With r²SCAN, we obtain for tetragonal Fe2B [I4/mcm] a lattice constant a of 5.093 Å and a lattice constant c of 4.237 Å. As measured, it has a = 5.109, c = 4.248 Å (CuAl2 type).
With HSE06, changed by as much as spin-orbit coupling changes the semilocal one, we obtain for rocksalt barium monoselenide (using the r2SCAN-rVV10 relaxed structure) a calculated band gap of 2.67 eV. As measured, it has a band gap of 3.58 eV.
With HSE, we obtain for TlSe-type thallium monosulfide a formation energy of -0.26 eV/atom. In the lab, it shows a formation enthalpy of -52.72 kJ/mol, or -0.2732 eV/atom (298 K).
Calculations on nickel(II) chromite [Fd-3m] with r2SCAN0 yield an elastic constant C33 of 276 GPa, an elastic constant C44 of 91.8 GPa and an elastic constant C66 of 91.8 GPa. When it is measured, the C44 is 83.5 GPa (spinel).